LiBr in No. 221 by GGA-PBEsol -> volume 20.8 Å³ per atom; vs lab value: LiBr (Fm-3m): volume 20.81 Å³/atom (diffraction)
TiHf2VO8 in No. 47, at the lattice parameters of TiHf2NbO8 by DFT-LDA -> density of states N(E) averaged over approximately EF ± 0.4 eV 0.249 states/eV per atom, spin polarisation in the vicinity of the Fermi level 92.68 %, largest atomic spin magnetic moment 0.994 μ_B
TiReS2Te2 in No. 187, P = 1 GPa by rev-vdW-DF2 -> volume 21.5 Å³ per atom
rock-salt TaC in No. 225 by GGA-PBEsol -> unit-cell parameter a 4.442 Å, volumetric mass density 14.62 g/cm³, average nearest-neighbor distance 2.221 Å, shortest Ta–neighbor distance in the first coordination shell 2.221 Å, first-shell Ta bond distance (max.) 2.221 Å; vs lab value: a = 4.456 Å, density 14.5 g/cm³ (cubic, 293 K)
MgCdSnGeO6 in R3, +1.5% biaxial strain in the (0001) plane by r²SCAN -> strain along the (0001) plane normal -1.212 %
WMo2N3 in No. 36, P = 5 GPa by r²SCAN -> unit-cell parameter a 2.830 Å, lattice parameter b 14.74 Å, cell parameter along the c axis 5.702 Å, volumetric mass density 11.66 g/cm³, average nearest-neighbor distance 2.158 Å, shortest N–neighbor distance in the first coordination shell 2.145 Å
NbW2ReS8 in No. 25 by r²SCAN+D3(BJ) -> unit-cell parameter a 3.235 Å, lattice parameter b 11.99 Å, cell parameter along the c axis 5.554 Å, volumetric mass density 6.960 g/cm³, average nearest-neighbor distance 2.401 Å, shortest W–neighbor distance in the first coordination shell 2.400 Å
MnFeCo3Ni3 in No. 166, +0.8% (0001) biaxial strain by GGA-PBEsol -> total magnetic moment per atom 1.43 μB/atom
GaTe, freestanding sheet, biaxially strained in plane by +2.4% by DFT-LDA -> lowest optical-branch frequency at the BZ center (negative for an imaginary mode) 44.25 1/cm
Au3AgSn4 in R3, +1% biaxial strain in the (0001) plane, other dimensions held by PET-OMAD-S (machine-learned potential) -> strain energy 2.316 meV/atom, avg. in-plane stress (+ = tension) 1.732 GPa
ordered CsPbCl1.5I1.5 in No. 25, P = 0.5 GPa by GGA-PBE -> volume 43.8 Å³ per atom
ordered GaP0.25As0.5Sb0.25 in No. 121, at the lattice parameters of In4PAs2Sb by GFN1-xTB (tight binding) (remark: without LO-TO splitting) -> ω_max(Γ) 220 1/cm
CuPS2 in Amm2 by GGA-PBE -> density of states N(E) averaged over approximately EF ± 0.2 eV 0.314 states/eV per atom, mean magnitude of the group velocity on the Fermi surface 5.194 10⁵ m/s
ordered Hf0.6Zr0.4C in No. 166 by PET-OMat-S (machine-learned potential) -> volume 12.7 Å³ per atom
SnO, sheet by PW91 -> conduction band minimum below the vacuum level 2.14 eV
Rb3TaO8 in No. 121 by vdW-DF-cx -> heat of formation -1.69 eV/atom
In2GaAlAs4 in P-42m by MACE-MPA-0 (machine-learned potential) -> Hill-averaged shear modulus GH 25.37 GPa, isotropic Young's modulus in the Voigt–Reuss–Hill (VRH) scheme 66.59 GPa, C11 75.91 GPa, C12 49.15 GPa, C13 50.40 GPa, C33 82.25 GPa
LiAs in No. 194 by SCAN (remark: doubtful) -> density of states N(E) averaged over approximately EF ± 0.2 eV 0.341 states/eV per atom
paraelectric LiNbO3, P = 1.5 GPa by GGA-PBEsol -> effective mass of electrons 0.59 m0
Ni2OSI2 in No. 25 by LDA (VWN) -> density of states N(E) averaged over approximately EF ± 0.2 eV 0.547 states/eV per atom
ordered SnNCl0.5Br0.5, freestanding sheet by GGA-PBE (remark: doubtful) -> conduction band minimum below the vacuum level 6.16 eV
wurtzite CdTe by GGA-PBE -> bulk modulus B 35 GPa; vs lab value: CdTe (cubic ZnS type, F-43m): bulk modulus 42 GPa (mean cation polyhedral modulus, equals crystal's by symmetry)
ThCr2Si2-type LaCo2P2, antiferromagnetic order between adjacent (100) planes by GGA-PBEsol -> volumetric mass density 6.847 g/cm³, average nearest-neighbor distance 2.373 Å
β-FeB in Pnma, spins alternating (010) planes by GGA-PBE -> total magnetic moment per atom 0.00 μB/atom; vs lab value: FeB (Pnma): saturation moment per atom 0.56 μB (extrapolated to 0 K)
NbPtSSe3 in No. 156 by GGA-PBE -> density of states N(E) averaged over approximately EF ± 0.2 eV 0.475 states/eV per atom
Ti2ZrNbGe2Si6 in No. 21, ε_biax = +1.6% in the (010) plane, all other strains zero by r²SCAN (remark: doubtful) -> strain energy 7.498 meV/atom
ordered In0.25Ga0.25Al0.5P in No. 160, -1% (0001) biaxial strain by PET-OMAD-S (machine-learned potential) -> strain energy 2.192 meV/atom, avg. in-plane stress (+ = tension) -1.653 GPa
TiSi2C3 in No. 156, +3% strain along the [0001] axis, no transverse cell relaxation by PET-OMat-S (machine-learned potential) -> strain energy 11.96 meV/atom, applied uniaxial stress (σ > 0 for tension) 11.06 GPa
SiC in No. 119, +1% (001) biaxial strain by r²SCAN -> volume 10.8 Å³ per atom; vs lab value: unstrained SiC (R3m): volume 10.33 Å³/atom (diffraction)
InGa3Al2N6 in Cm, -1.5% biaxial strain in the (001) plane by DFT-LDA -> calculated band gap 2.06 eV
ordered Mg0.5Zn0.5O in No. 8 by optB88-vdW (remark: doubtful: it includes the strain energy of another functional's geometry) -> ΔE relative to the P3m1 configuration -0.528 meV/atom
SnSSe in No. 186, -0.75% (0001) biaxial strain by PBE+D3 (remark: without LO-TO splitting) -> ω_max(Γ) 318 1/cm